{"formula": "CsVI3", "sg": "P6_3/mmc", "xc": "r2SCAN+rVV10", "maximum local magnetic moment [Bohr magnetons]": 2.61, "spontaneous magnetization [T]": 0.00, "energetic preference for ferromagnetism over the lowest-lying alternative ordering [meV per magnetic atom]": -84, "experiment": "ordered moment 1.6 μB (CsNiCl3 type, for V, extrapolated to 0 K)"}
{"formula": "Ti2F7", "sg": "I4/mmm", "xc": "r2SCAN+U", "remark": "the magnetic order is undecided", "maximum local magnetic moment [Bohr magnetons]": 0.35, "spontaneous magnetization [T]": 0.10, "Fermi-level spin polarization magnitude [%]": 100, "energetic preference for ferromagnetism over the lowest-lying alternative ordering [meV per magnetic atom]": 0.0}
{"formula": "NaMnCrO4", "sg": "Pnma", "xc": "r2SCAN+U", "maximum local magnetic moment [Bohr magnetons]": 2.59, "spontaneous magnetization [T]": 0.00, "energetic preference for ferromagnetism over the lowest-lying alternative ordering [meV per magnetic atom]": -8}
{"formula": "LaZnIn", "sg": "P6_3/mmc", "xc": "DFT (r2SCAN)", "maximum local magnetic moment [Bohr magnetons]": 0.06, "spontaneous magnetization [T]": 0.02, "Fermi-level spin polarization magnitude [%]": 0.0}
{"formula": "NaNiFeO3", "sg": "P21/m", "xc": "DFT (r2SCAN)", "maximum local magnetic moment [Bohr magnetons]": 3.75, "spontaneous magnetization [T]": 0.00, "energetic preference for ferromagnetism over the lowest-lying alternative ordering [meV per magnetic atom]": -104}
{"formula": "Mn2Zn4As2Te3", "sg": "I-4m2", "xc": "DFT (r2SCAN)", "maximum local magnetic moment [Bohr magnetons]": 4.03, "spontaneous magnetization [T]": 0.00, "energetic preference for ferromagnetism over the lowest-lying alternative ordering [meV per magnetic atom]": -415}
{"formula": "U3Si2C2", "sg": "I4/mmm", "xc": "DFT (r2SCAN)", "remark": "the magnetic order is undecided", "maximum local magnetic moment [Bohr magnetons]": 2.17, "spontaneous magnetization [T]": 0.13, "Fermi-level spin polarization magnitude [%]": 78}
{"formula": "TiMo", "sg": "Fd-3m", "xc": "DFT (r2SCAN)", "maximum local magnetic moment [Bohr magnetons]": 0.80, "spontaneous magnetization [T]": 0.37, "Fermi-level spin polarization magnitude [%]": 27, "energetic preference for ferromagnetism over the lowest-lying alternative ordering [meV per magnetic atom]": 11.6}
{"formula": "ferric oxide", "sg": "C2/m", "xc": "r2SCAN+U", "maximum local magnetic moment [Bohr magnetons]": 3.91, "spontaneous magnetization [T]": 0.00, "energetic preference for ferromagnetism over the lowest-lying alternative ordering [meV per magnetic atom]": -254.7, "experiment": "Fe2O3 (α, corundum, R-3c): ordered moment 5 μB (for Fe); Fe2O3 (γ, Fd-3m): saturation magnetisation 0.5 T (powder, acicular recording particles, rounded value)"}
{"formula": "Cs3GdI6", "sg": "R-3c", "xc": "DFT (PBE)", "maximum local magnetic moment [Bohr magnetons]": 6.91, "spontaneous magnetization [T]": 0.14, "energetic preference for ferromagnetism over the lowest-lying alternative ordering [meV per magnetic atom]": 0.0}
{"formula": "SrFe2OSe2", "sg": "Pmmn", "xc": "DFT (r2SCAN)", "maximum local magnetic moment [Bohr magnetons]": 2.97, "spontaneous magnetization [T]": 0.00, "experiment": "ordered moment 3.46 μB (for Fe, 10 K, neutron powder diffraction)"}
{"formula": "NaMn2O4", "sg": "C2/m", "xc": "DFT (PBE)", "maximum local magnetic moment [Bohr magnetons]": 3.13, "spontaneous magnetization [T]": 0.45, "Fermi-level spin polarization magnitude [%]": 100, "energetic preference for ferromagnetism over the lowest-lying alternative ordering [meV per magnetic atom]": -62}
{"formula": "Cr8O21", "sg": "P1", "xc": "r2SCAN+U", "maximum local magnetic moment [Bohr magnetons]": 2.33, "spontaneous magnetization [T]": 0.00, "energetic preference for ferromagnetism over the lowest-lying alternative ordering [meV per magnetic atom]": -3}
{"formula": "iron(III) fluoride", "sg": "Cmcm", "xc": "DFT (r2SCAN)", "maximum local magnetic moment [Bohr magnetons]": 3.99, "spontaneous magnetization [T]": 0.00, "energetic preference for ferromagnetism over the lowest-lying alternative ordering [meV per magnetic atom]": -76, "experiment": "FeF3 (R-3c): saturation magnetisation 0.00402 T (300 K, weak ferromagnetic moment); FeF3 (pyrochlore, Fd-3m): ordered moment 3.32 μB (for Fe, neutron diffraction)"}
{"formula": "MoNi8", "sg": "I4/mmm", "xc": "DFT (PBE)", "maximum local magnetic moment [Bohr magnetons]": 0.07, "spontaneous magnetization [T]": 0.04, "Fermi-level spin polarization magnitude [%]": 14, "energetic preference for ferromagnetism over the lowest-lying alternative ordering [meV per magnetic atom]": 0.0}
{"formula": "KPdF4", "sg": "P2_1/c", "xc": "DFT (r2SCAN)", "maximum local magnetic moment [Bohr magnetons]": 0.54, "spontaneous magnetization [T]": 0.00, "energetic preference for ferromagnetism over the lowest-lying alternative ordering [meV per magnetic atom]": -28}
{"formula": "VSi2O6", "sg": "P42/mnm", "xc": "DFT (PBE)", "maximum local magnetic moment [Bohr magnetons]": 0.79, "spontaneous magnetization [T]": 0.00, "energetic preference for ferromagnetism over the lowest-lying alternative ordering [meV per magnetic atom]": -10}
{"formula": "UPtSn", "sg": "F-43m", "xc": "DFT (r2SCAN)", "maximum local magnetic moment [Bohr magnetons]": 2.02, "spontaneous magnetization [T]": 0.00, "Fermi-level spin polarization magnitude [%]": 0.0, "energetic preference for ferromagnetism over the lowest-lying alternative ordering [meV per magnetic atom]": -39}
{"formula": "Y2FeMoO7", "sg": "Imma", "xc": "r2SCAN+U", "remark": "the magnetic order is undecided", "maximum local magnetic moment [Bohr magnetons]": 3.98, "spontaneous magnetization [T]": 0.09, "energetic preference for ferromagnetism over the lowest-lying alternative ordering [meV per magnetic atom]": -55}
{"formula": "Ba2AgWO6", "sg": "I4/m", "xc": "DFT (r2SCAN)", "maximum local magnetic moment [Bohr magnetons]": 0.41, "spontaneous magnetization [T]": 0.00, "energetic preference for ferromagnetism over the lowest-lying alternative ordering [meV per magnetic atom]": -8}
{"formula": "MnSbO4", "sg": "I4_1md", "xc": "DFT (r2SCAN)", "maximum local magnetic moment [Bohr magnetons]": 3.41, "spontaneous magnetization [T]": 0.71, "Fermi-level spin polarization magnitude [%]": 100, "energetic preference for ferromagnetism over the lowest-lying alternative ordering [meV per magnetic atom]": 56}
{"formula": "Gd5P3Se3", "sg": "Pmmm", "xc": "DFT (PBE)", "maximum local magnetic moment [Bohr magnetons]": 6.93, "spontaneous magnetization [T]": 0.00, "energetic preference for ferromagnetism over the lowest-lying alternative ordering [meV per magnetic atom]": -3.1}
{"formula": "Fe2BeB2", "sg": "P4/mbm", "xc": "DFT (PBE)", "maximum local magnetic moment [Bohr magnetons]": 1.01, "spontaneous magnetization [T]": 0.60, "Fermi-level spin polarization magnitude [%]": 91, "energetic preference for ferromagnetism over the lowest-lying alternative ordering [meV per magnetic atom]": 32}
{"formula": "CaCr2Te4", "sg": "Imma", "xc": "DFT (r2SCAN)", "maximum local magnetic moment [Bohr magnetons]": 3.27, "spontaneous magnetization [T]": 0.35, "Fermi-level spin polarization magnitude [%]": 99, "energetic preference for ferromagnetism over the lowest-lying alternative ordering [meV per magnetic atom]": 35.9}
{"formula": "rubidium tetrachloromanganate(II)", "sg": "I4/mmm", "xc": "DFT (PBE)", "maximum local magnetic moment [Bohr magnetons]": 4.29, "spontaneous magnetization [T]": 0.00, "energetic preference for ferromagnetism over the lowest-lying alternative ordering [meV per magnetic atom]": -74, "experiment": "ordered moment 4.4 μB (tetragonal, for Mn, 4.2 K)"}
{"formula": "TlOs2O4(PO4)", "sg": "P1", "xc": "DFT (r2SCAN)", "remark": "the magnetic order is undecided", "maximum local magnetic moment [Bohr magnetons]": 0.93, "spontaneous magnetization [T]": 0.05, "Fermi-level spin polarization magnitude [%]": 31, "energetic preference for ferromagnetism over the lowest-lying alternative ordering [meV per magnetic atom]": -180}
{"formula": "Cr3VCl8", "sg": "C2/m", "xc": "r2SCAN+rVV10", "maximum local magnetic moment [Bohr magnetons]": 3.44, "spontaneous magnetization [T]": 0.31}
{"formula": "vanadium diantimonide", "sg": "Pnnm", "xc": "DFT (r2SCAN)", "remark": "the magnetic order is undecided", "maximum local magnetic moment [Bohr magnetons]": 2.36, "spontaneous magnetization [T]": 0.44, "Fermi-level spin polarization magnitude [%]": 76, "energetic preference for ferromagnetism over the lowest-lying alternative ordering [meV per magnetic atom]": 1}
{"formula": "VMoF6", "sg": "R-3", "xc": "r2SCAN+U", "maximum local magnetic moment [Bohr magnetons]": 1.76, "spontaneous magnetization [T]": 0.55, "energetic preference for ferromagnetism over the lowest-lying alternative ordering [meV per magnetic atom]": 3}
{"formula": "CuS2Cl6", "sg": "P-1", "xc": "r2SCAN+rVV10", "maximum local magnetic moment [Bohr magnetons]": 0.45, "spontaneous magnetization [T]": 0.00, "energetic preference for ferromagnetism over the lowest-lying alternative ordering [meV per magnetic atom]": -10}
{"formula": "Ce3U2O10", "sg": "R-3m", "xc": "r2SCAN+U", "remark": "the magnetic order is undecided", "maximum local magnetic moment [Bohr magnetons]": 1.45, "spontaneous magnetization [T]": 0.23, "Fermi-level spin polarization magnitude [%]": 100, "energetic preference for ferromagnetism over the lowest-lying alternative ordering [meV per magnetic atom]": 0.0}
{"formula": "CuNiF5", "sg": "P-1", "xc": "r2SCAN+U", "maximum local magnetic moment [Bohr magnetons]": 1.64, "spontaneous magnetization [T]": 0.00, "energetic preference for ferromagnetism over the lowest-lying alternative ordering [meV per magnetic atom]": -91}